Simulation summary

| formula | symmetry | case | functional | remark | result | experiment |
|---|---|---|---|---|---|---|
| SC16 GaAs | Pa-3 | +2.4% biaxial strain in the (001) plane | PBEsol+D3 | - | V/N 21.3 Å³ per atom | unstrained GaAs (F-43m): volume 22.59 Å³/atom (diffraction) |
| ordered SrSe0.25Te0.75 | No. 65 | uniaxial ε_[100] = +2.4%, ε_⊥ = 0 | DSH | - | computed minimum direct band gap 2.954 eV | - |
| NbCo2Ir | No. 225 | - | LDA | - | mean density of states in a window of roughly ±0.2 eV centred on E_F 1.959 states/eV per atom; Fermi-surface average of v_F 1.764 10⁵ m/s; electron spin polarization in an energy window around E_F -66.06 %; largest atomic spin magnetic moment 0.765 μB | - |
| GaSe | No. 225 | - | PBEsol | - | K_0 71 GPa | GaSe (P-6m2): bulk modulus 34 GPa (give or take 2, by compression) |
| ordered Hg0.25Zn0.75S0.5Se0.5 | No. 25 | - | LDA | - | computed band gap 0.79 eV | - |
| NiIn5 | No. 123 | - | vdW-DF3-opt2 | - | mean density of states in a window of roughly ±0.2 eV centred on E_F 0.542 states/eV per atom | - |
| MnCo2Tl3 | No. 123 | - | WC | - | computed band gap 0.00 eV | - |
| SiC | No. 156 | - | GW (G₀W₀@r2SCAN) | - | computed minimum direct band gap 3.985 eV | SiC (3C, F-43m): smallest direct gap 6.0 eV (298 K) |
| W2AlInS8 | Cm | - | r²SCAN | - | E_form -0.67 eV atom⁻¹ | - |
| BiTe | Fm-3m | - | r²SCAN | - | mean density of states in a window of roughly ±0.2 eV centred on E_F 0.774 states/eV per atom; stiffness matrix element C11 111.5 GPa; stiffness matrix element C12 21.75 GPa; stiffness matrix element C44 0.23 GPa | - |
| Fe2Si | P-3m1 | -1.6% uniaxial strain along [0001] | HSE12 | - | computed band gap 0.00 eV | - |
| NiCu6In | P-6m2 | - | PET-OMat-S (machine-learned potential) | - | stiffness matrix element C44 37.11 GPa; polycrystalline Poisson's ratio ν (Hill average) 0.371; longitudinal acoustic velocity (polycrystalline average) 4.584 km s⁻¹; isotropic aggregate V_S 2.076 km s⁻¹; Θ_D (elastic) 297.3 K | - |
| Hf3InP | No. 63 | +0.8% uniaxial strain parallel to [010] | MACE-MPA-0 (machine-learned potential) | - | strain energy 0.217 meV/atom; uniaxial normal stress (compression negative) 0.415 GPa | - |
| LuMn6Se8 | No. 225 | +1% uniaxial strain parallel to [111] | PBEsol | not the ground state | net spin moment 1.70 μ_B/atom | - |
| Sr4CuAuAs2 | No. 123 | P4/mmm-ordered, unlike-pair fraction 100% | r²SCAN | - | a-axis length 5.360 Å; length of lattice vector c 7.574 Å; calculated density 5.806 g/cm3; ⟨d_NN⟩ 3.280 Å | - |
| ordered PbSe0.5Te0.5 | No. 31 | - | HSE06 | - | computed band gap 0.90 eV | PbSe0.5Te0.5 (alloy, Fm-3m): band gap 0.3 eV (300 K, optical gap) |
| Rb2VBr2I4 | No. 139 | - | PBEsol | - | net spin moment 0.11 μ_B/atom | - |
| IrMn | No. 123 | - | MACE-MPA-0 (machine-learned potential) | - | E_form -0.21 eV atom⁻¹ | - |
| Li3TaS3Te | No. 160 | - | PBEsol | - | K_0 11 GPa | - |
| Pt | R-3m | - | PBEsol | - | mean density of states in a window of roughly ±0.2 eV centred on E_F 1.821 states/eV per atom; Fermi-surface average of v_F 3.547 10⁵ m/s; energy relative to fcc 40.42 meV/atom | - |
| Ba2IrO4 | No. 139 | - | r²SCAN | - | a-axis length 4.009 Å; length of lattice vector c 13.36 Å; calculated density 8.210 g/cm3; ⟨d_NN⟩ 2.213 Å; min. Ba–1NN distance 2.679 Å; first-shell Ba bond distance (max.) 2.838 Å | a = 4.03, c = 13.333 Å (K2NiF4-type layered perovskite, tetragonal) |
| FeCo2PtNi4 | Pmmm | - | optB86b-vdW | doubtful: it includes the strain energy of another functional's geometry | E_form -0.04 eV atom⁻¹ | - |
| In3GaPSb3 | Pm | - | r²SCAN | - | mean distance between the phosphorus site and the 4 closest atoms 2.562 Å | - |
| KAg3HfTe4 | No. 215 | - | AM05 | - | E_form -0.46 eV atom⁻¹ | - |